TiNiSn (F-43m): theory against experiment

Lattice thermal conductivity at 300 K
- lab: 9.3 W/(m K) (thermal conductivity, 300 K)
- lab: 9 W/(m K) (thermal conductivity, half-Heusler, 298 K, approximate value, without excess Ni)
- lab: 7 W/(m K) (thermal conductivity, half-Heusler, 298 K, as cast, total)
- calculated, Boltzmann equation in PET-MAD, on a structure that the potential relaxed and DFT didn't, by the Boltzmann equation in a learned potential: 16.08 W/(m K)